Simulation summary

Within r²SCAN+rVV10, GaTeI (Pnnm, No. 58) is found to have an energy of formation of -0.48 eV/atom.
The (10-10) face of CaPd5 (P6/mmm, No. 191) was studied in r²SCAN, where its adsorption energy of O by r2SCAN equals -0.15 eV, its adsorption energy of CO by r2SCAN equals -1.91 eV and its adsorption energy of O less that of CO by r2SCAN equals 1.754 eV.
Hf3Ge (P4_2/n, No. 86) was studied in r²SCAN, where its energy of formation equals -0.52 eV/atom.
Interstitial H in Sc2NiAl8 (P4/mmm) was studied in r²SCAN, where its binding energy of one added H atom equals -0.49 eV, its volume that one added H atom takes up equals 2.0 Å³ and its change of the cell's net moment with one H atom added equals 0.00 μB.
In the lab, As4S4 (P21/c) shows a volume of 24.91 Å³/atom (293 K, diffraction). Within r²SCAN+rVV10, realgar (As4S4) is found to have a volume of 24.7 Å³/atom.
PbYCuS3 (Pnma, No. 62) was studied in HSE06, where its calculated band gap equals 2.53 eV.
CaAu2In (Fm-3m, No. 225) was studied in r²SCAN+rVV10, where its volume equals 20.9 Å³/atom.
Ag2TeO3 (P2_1/c, No. 14) was studied in r²SCAN+rVV10, where its net moment equals 0.00 μB/atom.